Calculated properties

Crystal & Space group & lab value & Method & Volume [A^3/atom] \\
\hline
NbN & #225 & volume 10.47 Å³/atom (diffraction) & MACE-MPA-0 (machine-learned potential) & 11.0 \\